Calculated properties

| formula | symmetry | experiment | theory | remark | mean atomic volume [Å³ per atom] |
|---|---|---|---|---|---|
| ordered Sr₀.₅Ca₀.₅NbO₃ | I4̄2m | - | PBEsol | - | 12.6 |
| Li₂TeI₆ | R3̄ | - | HSE06+D3 | - | 35.8 |
| ordered CaSnSe₀.₅S₁.₅ | I4/mmm | - | WC | - | 23.9 |
| PtNiAl3 | P21/m | - | r2SCAN | - | 14.8 |
| ordered Si₀.₅Ge₀.₅ | Pmma | - | r2SCAN+SOC | - | 21.4 |
| ordered PbSnSTe₀.₂₅Se₀.₇₅ | Cm | - | N12 | doubtful: the cells may differ in a second way, such as a distortion that only some of them made, so their differences needn't come from the stated change | 27.6 |
| Y₆GaSn₂ | P6̄2m | - | r2SCAN | - | 28.4 |
| ZrCo₂P₂ | P3̄m1 | - | SevenNet-l3i5 (machine-learned potential) | - | 14.0 |
| FeCo₂Pt₃Ni₂ | P4mm | - | EAM (force field) | doubtful: it relaxed to a cell whose proportions differ from the given one's by over 8% | 12.1 |
| Ca2RuH6 | Fm-3m | - | r2SCAN | - | 10.3 |
| ordered Cd₀.₂Hg₀.₄Zn₀.₄Se | R3m | - | Stillinger-Weber (force field) | - | 25.7 |
| Ir2AuZn3 | P4/mmm | - | r2SCAN | - | 14.2 |
| TaV₂Ni₆Zn₃ | Cmmm | - | MS-PBEl | - | 12.0 |
| ordered ScSe₀.₈S₀.₂ | I4/m | - | PET-MAD-S 1.6 (machine-learned potential) | - | 19.7 |
| B19′ TiPd | - | TiPd (Pm-3m): volume = 16.08 Å³/atom (diffraction) | PBEsol | - | 15.1 |
| YScTa2O8 | P2 | - | r2SCAN | - | 12.2 |
| TaMoSi | Pnma | - | vdW-DF2 | - | 16.4 |
| V2Mo2S4TeSe3 | Pm | - | rev-vdW-DF2 | - | 19.4 |
| AuNi₃In | C2/m | - | LDA | - | 13.3 |
| ordered Hg₀.₂₅Cd₀.₇₅S₀.₅Se₀.₅ | Cm | - | PET-MAD-S 1.6 (machine-learned potential) | - | 27.3 |
| Ni₃Sb | Pm3̄m | Ni3Sb (Pmmn): volume = 13.02 Å³/atom (diffraction) | MACE-MPA-0 (machine-learned potential) | - | 12.9 |
| Hf₂Zr₂PtCu | Pm | - | PBEsol | - | 18.8 |
| Ir₃Rh | I4/mmm | - | r2SCAN | - | 14.1 |
| MnPtSe₄ | P2/m | - | SCAN+rVV10 | - | 21.2 |